formula	symmetry	system	functional	remark	result	observed
C2Cl4N3P	Cmcm, no. 63	+0.5% biaxial strain in the (001) plane	PET-MAD-S 1.6+D3(BJ) (machine-learned potential)	-	volume 19.5 Å³ per atom	-
LiPd2Sc	Fm-3m, no. 225	-	AM05	-	reflectance at 589 nm 50.82 %; refractive index at 589 nm 2.234; extinction coefficient at 589 nm 2.777; refractive index at 193 nm 0.956; extinction coefficient at 193 nm 2.112	-
PbSnTe2	P4/mmm	-2.25% biaxial strain in the (001) plane, other dimensions held	DFT-r2SCAN	-	mean distance to the nearest neighbour 3.154 Å; shortest distance from Pb to its first shell of neighbours 3.154 Å; longest distance from Pb to its first shell of neighbours 3.235 Å	-
BaClI	C2/m, no. 12	-	vdW-DF2	-	hole mass (harmonic mean over directions) 1.924 m_e	-
Zr4Ti2VBi	Amm2	-	DFT-PBEsol	-	density of states within about 0.2 eV of the Fermi level 1.293 states/eV per atom; shear modulus (Hill average) 34.23 GPa; Young's modulus (Hill average) 92.69 GPa; Poisson's ratio (Hill average) 0.354; longitudinal speed of sound in a polycrystal 4.480 km/s; transverse speed of sound in a polycrystal 2.129 km/s	-
AlGa4In2Sb7	R3m, no. 160	+3% biaxial strain in the (11-20) plane	DFT-PBEsol	-	energy relative to the unstrained cell 15.56 meV/atom; mean in-plane stress, positive in tension 2.672 GPa	-
CuFeAg2P2O8	P-4, no. 81	+3% uniaxial strain along [001], other dimensions held	DFT-HSE06	doubtful: it relaxed to a cell whose proportions differ from the given one's by over 8%	net magnetic moment 0.36 μB per atom	-
PbPtZr	F-43m, no. 216	-	DFT-PBEsol	-	formation energy -0.76 eV per atom	-
TaHfTeSSe2	Pm, no. 6	-	r2SCAN+rVV10	-	volume 24.0 Å³ per atom	-
SnAu2Ga5Sb	Imm2, no. 44	-	DFT-PBEsol	-	density 8.351 g/cm³; mean distance to the nearest neighbour 2.688 Å; lattice constant a 4.408 Å; lattice constant b 13.18 Å; lattice constant c 6.728 Å; mean distance from the Ga site to its first shell of neighbours 2.967 Å	-
Ni5Co3	I-4m2, no. 119	on the lattice of Rh3Ni5	DFT-HSE06	-	density of states within about 0.2 eV of the Fermi level 0.353 states/eV per atom; spin polarisation near the Fermi level -35.98 %; largest spin moment on one atom 2.330 μB	-
ScRbS2	P63/mmc, no. 194	-	DFT-PBEsol	-	volume 23.5 Å³ per atom	ScRbS2 (R-3m): volume = 23.98 Å³/atom (293 K, diffraction)
hexagonal germania	-	-3% uniaxial strain along [0001]	DFT-PBEsol	-	volume 13.5 Å³ per atom	unstrained GeO2 (P3221): volume = 13.53 Å³/atom (diffraction)
Pb4Se3Te	Pmmm, no. 47	-	GFN1-xTB (tight binding)	-	volume 27.1 Å³ per atom	-
L10 PtNi	-	-	DFT-r2SCAN	-	volume 13.1 Å³ per atom	-
Co4NbB2	Cmmm, no. 65	spins ferromagnetic	DFT-r2SCAN	-	theoretical band gap 0.00 eV	-
BiI	Pm-3m	-	rev-vdW-DF2	-	volume 32.3 Å³ per atom	BiI (C2/m): volume = 39.31 Å³/atom (diffraction)
C5FeSe5	C2/c, no. 15	-1% biaxial strain in the (100) plane	DFT-r2SCAN	-	hole mass (harmonic mean over directions) 1.194 m_e	-
manganese tribromide	R-3, no. 148	spins ferromagnetic	rev-vdW-DF2	-	largest spin moment on one atom 3.719 μB	-
In2B4PSb5	Cm, no. 8	-	DFT-HSE06	-	theoretical band gap 0.00 eV	-
carbon dioxide phase III	-	-2.4% uniaxial strain along [100]	rev-vdW-DF2	-	mean electron effective mass 0.73 electron masses	-
CdSnMg2Se4	C2/m, no. 12	-	r2SCANh	-	theoretical smallest direct gap 2.299 eV	-
sodium hydrogen sulfide	Aem2, no. 39	on the lattice of AgHS	r2SCAN+D3(BJ)	-	hole mass (harmonic mean over directions) 1.187 m_e	-
LiGe2As3	Imm2, no. 44	-	DFT (LDA)	-	density of states within about 0.2 eV of the Fermi level 0.098 states/eV per atom	-